Computed values

Experimentally, unstrained La2Co3 (Cmce) has a volume of 19.59 Å³/atom (diffraction). Calculations on the La-Co compound La2Co3 (Cmce) (+2% equibiaxial strain in (001)) with DFT (PBEsol) yield a volume of 18 Å³ per atom.
Calculations on CdInAlO4 (R3m) (+2% uniaxial strain along [0001]) with DFT (PBE) (remark: doubtful: the differences between the cells may be largely numerical noise or rounding) yield an electron effective mass of 0.20 electron masses.
Calculations on F1 H2 In1 (P4/mmm) (-0.5% equibiaxial strain in (001)) with DFT (PBEsol) yield a density of states within about 0.2 eV of the Fermi level of 0.068 states/eV per atom, an energy relative to the unstrained cell of 0.310 meV/atom and a mean in-plane stress, positive in tension of -0.657 GPa.
With DFT (PBE), we obtain for the K-Na-Pb compound K3NaPb8 (P3m1) a volume of 36 Å³ per atom.
Calculations on the Cu-Al compound Cu3Al (P63/mmc) with WC (remark: doubtful: it includes the strain energy of another functional's geometry) yield an energy relative to the Pmmm structure of -50.54 meV/atom.
Calculations on GaAlAs2 (gallium aluminum arsenide) (P3m1) (under 1 GPa) with DFT (PBE) yield a change in volume of -1.498 %.
Calculations on PtPdSi (platinum palladium silicide) (F-43m) with r2SCAN meta-GGA yield a volume of 15 Å³ per atom.
With DFT (PBEsol), we obtain for B2 RuAl (Pm-3m) (+1% biaxial strain in the (111) plane) (remark: without LO-TO splitting) a highest zone-center phonon of 328 cm⁻¹.
Calculations on ZrPtGe (zirconium platinum germanide) (F-43m) with GLLB-SC yield an electron effective mass of 0.90 electron masses.
Calculations on ZrHfN2 (zirconium hafnium nitride) (P-6m2) (at the lattice parameters of ZrTiN2) with LDA (VWN) (remark: doubtful) yield a mean Fermi velocity of 5.236 10⁵ m/s.
Calculations on Br1 I1 Rb2 (P4/mmm) (at the lattice parameters of Cs2BrI) with HSE06@PBE yield a calculated smallest direct gap of 4.029 eV.
With DFT (PBEsol), we obtain for Hf3 N8 Si3 (P-6) a shear modulus (Hill average) of 39.60 GPa, a Young's modulus (Hill average) of 109.7 GPa, an elastic constant C11 of 213.2 GPa, an elastic constant C12 of 154.1 GPa and an elastic constant C13 of 95.72 GPa.
Calculations on LaYIn2O6 (lanthanum yttrium indium oxide) (P3m1) (under 9 GPa) with DFT (PBEsol) yield an electron effective mass of 0.33 electron masses.
Calculations on Pb3ZrSn2O9 (lead zirconium tin oxide) (Pmm2) with r2SCAN meta-GGA yield a formation energy of -1.9 eV per atom.
Experimentally, CrSb (P63/mmc) has a = 4.127, c = 5.481 Å (powder X-ray diffraction). With DFT (PBEsol), we obtain for NiAs-type CrSb (remark: doubtful) a lattice constant c of 5.783 Å.
With r2SCAN meta-GGA, we obtain for Cs3ZnBr5 (cesium zinc bromide) (I4/mcm) (-4.5% (001) biaxial strain, out-of-plane dimension fixed) an electron effective mass of 0.42 electron masses.